{"compound": "SrMnSn2O7 (strontium manganese tin oxide)", "space_group": "Ama2, No. 40", "method": "PBE+U", "atomic volume [Å³/atom]": 16.2}
{"compound": "CaTiGe2O7", "space_group": "C2, No. 5", "method": "SevenNet-0 (machine-learned potential)", "atomic volume [Å³/atom]": 12.8}
{"compound": "CaPdInGe", "space_group": "R3m", "method": "vdW-DF2", "atomic volume [Å³/atom]": 25.8}
{"compound": "WSeS", "space_group": "Imm2, No. 44", "method": "PET-OMAD-S+D3(BJ) (machine-learned potential)", "atomic volume [Å³/atom]": 17.7}
{"compound": "Sn5Se7 (tin selenide)", "space_group": "C2/m, No. 12", "method": "r²SCAN", "atomic volume [Å³/atom]": 27.7}
{"compound": "TaHf2SSe5", "space_group": "Cm, No. 8", "method": "r2SCAN+D3(BJ)", "atomic volume [Å³/atom]": 23.5}
{"compound": "FeSi2", "space_group": "Cmce", "system": "at 4 GPa", "method": "PBEsol", "atomic volume [Å³/atom]": 11.9, "measured": "FeSi2 (Cmce) at ambient pressure: volume 12.54 Å³/atom (diffraction)"}
{"compound": "moganite (SiO2)", "system": "+1.5% uniaxial strain along [100]", "method": "r²SCAN", "atomic volume [Å³/atom]": 12.8, "measured": "unstrained SiO2 (C2/c): volume 12.67 Å³/atom (298 K, diffraction)"}
{"compound": "Fe2Co5Ni intermetallic", "space_group": "I4/mmm, No. 139", "system": "-3% uniaxial strain along [001]", "method": "PET-OMat-S (machine-learned potential)", "atomic volume [Å³/atom]": 11.0}
{"compound": "Zr4C2NO", "space_group": "P-1, No. 2", "method": "PBEsol", "atomic volume [Å³/atom]": 12.3}
{"compound": "PtNi7 intermetallic", "space_group": "P-6m2, No. 187", "system": "+2.4% biaxial strain in the (0001) plane", "method": "r²SCAN", "atomic volume [Å³/atom]": 11.6}
{"compound": "C13H6S12", "space_group": "P-1, No. 2", "method": "HSE06+D3", "atomic volume [Å³/atom]": 15.9, "measured": "volume 15.35 Å³/atom (150 K, diffraction)"}
{"compound": "ordered Si0.4Ge0.6", "space_group": "R3m, No. 160", "method": "Tersoff (force field)", "atomic volume [Å³/atom]": 21.5}
{"compound": "GaAl3BP5", "space_group": "R3m, No. 160", "system": "+1% biaxial strain in the (10-10) plane", "method": "PBEsol", "atomic volume [Å³/atom]": 18.9}
{"compound": "Ir6Pt", "space_group": "C2/m", "method": "HSE06", "atomic volume [Å³/atom]": 14.1}
{"compound": "NbWMn4 intermetallic", "space_group": "P-3m1, No. 164", "system": "+2% biaxial strain in the (0001) plane", "method": "HSE06", "atomic volume [Å³/atom]": 12.6}